Calculated properties

Q: What does DFT (PBE) give for cubic elemental bismuth (space group Fm-3m) (remark: doubtful)?
A: The mean atomic volume is 32 Å^3/atom.
In experiments on Bi (R-3m), the volume is 35.07 Å³/atom (78 K, diffraction).

Q: What does rSCAN give for tetragonal ordered Cd0.5Hg0.5S (space group P-4m2)?
A: The mean atomic volume is 26 Å^3/atom.

Q: What does DFT-LDA give for LiCrO2 (space group C2/m)?
A: The mean atomic volume is 8 Å^3/atom.
When LiCrO2 (R-3m) is measured, the volume is 8.76 Å³/atom (diffraction).

Task: estimate the PBE+U result for tetragonal Al4Pt4Fe4Eu (space group I4/mmm).
Answer: mean atomic volume 16 Å^3/atom

Task: estimate the MACE-MPA-0 (machine-learned potential) result for zincblende cadmium monoxide ((110) biaxial strain, ε = +1%).
Answer: mean atomic volume 17 Å^3/atom
Experiment gives unstrained CdO (Fm-3m) a volume of 12.94 Å³/atom (diffraction).

Q: What does DFT (PBEsol) give for SnP (space group P-3m1)?
A: The mean atomic volume is 25 Å^3/atom.

Q: What does GFN1-xTB (tight binding) give for Si2GeSn (space group P-4m2)?
A: The mean atomic volume is 25 Å^3/atom.

Q: What does rev-vdW-DF2 give for rhombohedral lithium cobalt(II) phosphate (space group R-3)?
A: The mean atomic volume is 12 Å^3/atom.
In the lab, LiCoPO4 (Pnma) shows a volume of 10.15 Å³/atom (298 K, diffraction).